CuPN2 in I-42d, Sb-on-P substitution (SbP), 1 out of 10
functional: PBEsol
calculated widest gap near the Fermi level: 1.048 eV
calculated gap between filled and empty levels: 1.048 eV

Cs4RhO4 in C2/m, N substituting for O, 1 in 16
functional: PBEsol
calculated gap between filled and empty levels: 0.111 eV

Si3GeSn2 in P3m1
functional: optPBE-vdW
density of states within about 0.4 eV of the Fermi level: 0.186 states/eV per atom

NiRhF6 in P312, neutral H interstitial defect (H_i), 24 atoms per supercell
functional: r2SCAN
largest shift of a host atom: 0.281 Å

LiSH in Ama2
functional: HSE06
volume: 15.7 Å³ per atom
lab value: volume = 15.90 Å³/atom (diffraction)

Ta2MoSe4Te2 in P3m1
functional: optB86b-vdW
density of states within about 0.4 eV of the Fermi level: 0.615 states/eV per atom

Ca9In4N in P-1
functional: r2SCAN
lattice constant a: 5.294 Å
lattice constant b: 9.255 Å
lattice constant c: 9.255 Å

RhAl3(0001) in P6_3/mmc, 11.6 Å thick
functional: BLYP
work function: 3.65 eV

Ca2Pd9Bi in P4/mmm, Zn-on-Pd substitution (ZnPd) (site 1 of 4), 1 out of 18
functional: PET-OMat-S (machine-learned potential)
substitution energy: -0.06 eV

In3AlN3As in P3m1, Sn-on-As substitution (SnAs), 1 out of 4
functional: r2SCAN+rVV10
density of states within about 0.4 eV of the Fermi level: 0.110 states/eV per atom

rutile SnO2 in P42/mnm, Se substituting for O, 12.5% Se
functional: PBEsol
calculated gap between filled and empty levels: 0.000 eV

Sr5Au2Ga in Fmmm, Cd-on-Ga substitution (CdGa), 1 out of 4
functional: MACE-MPA-0 (machine-learned potential)
substitution energy: 0.07 eV

Mg5Cu4Zn(1 1 0) in P4/mmm, 8.8 Å thick
functional: WC
work function: 3.40 eV

Sc5Se4S(1 0 0) in I4/m, 8.5 Å thick
functional: r2SCAN+SOC
calculated band gap: 0.00 eV

Ti2AgAl3 in Cmmm, (010) surface, 6.2 Å film
functional: HSE06
remark: doubtful: it includes the strain energy of another functional's geometry
surface energy: 2.07 J/m²

wurtzite-derived Zn3WN4, P-on-N substitution (PN) (site 3 of 3), P doping level: 12.5%
functional: HSE06
lattice constant a: 6.708 Å
lattice constant b: 5.809 Å
lattice constant c: 5.421 Å
mean distance from the doped site to its 4 nearest neighbours: 2.324 Å
change in volume per atom: 7.386 %

LaY2Fe4Ni5 in C2
functional: r2SCAN
density of states within about 0.4 eV of the Fermi level: 0.794 states/eV per atom
spin polarisation near the Fermi level: -47.99 %
largest spin moment on one atom: 2.760 μB
energy of mixing from LaY2Ni9 and LaY2Fe9 in the R-3m structure: 9.957 meV/atom

Mg2Cd2S3Te in P3m1
functional: r2SCAN+D3(BJ)
hole mass (harmonic mean over directions): 0.366 m_e

CoWP2(11-20) in P6_3/mmc, 4.9 Å thick
functional: N12
remark: doubtful
density of states within about 0.2 eV of the Fermi level: 0.596 states/eV per atom

IrMnO4 in I4_1md, neutral interstitial O (O_i), vs. pure elements, 24 atoms/cell
functional: r2SCAN+rVV10
formation energy: 3.01 eV

β-GaSe, vanadium-on-Ga substitution, 1 out of 16
functional: PBEsol+DMFT
largest lasting moment of a d shell in the paramagnet: 2.212 μB
largest instantaneous moment of a d shell: 2.528 μB

VPd3, (111) slab, thickness ~11 Å, Pt replacing the outermost Pd atoms
functional: optB88-vdW
density of states within about 0.2 eV of the Fermi level: 1.022 states/eV per atom
spin polarisation near the Fermi level: 67.99 %
largest spin moment on one atom: 1.421 μB

Fe7GaAl4 in P-3m1
functional: PBEsol
density of states within about 0.4 eV of the Fermi level: 0.824 states/eV per atom
spin polarisation near the Fermi level: -30.31 %
largest spin moment on one atom: 2.184 μB

RbK3In4Sb4H4 in R3m
functional: AM05
remark: doubtful: it includes the strain energy of another functional's geometry
formation energy: -0.31 eV per atom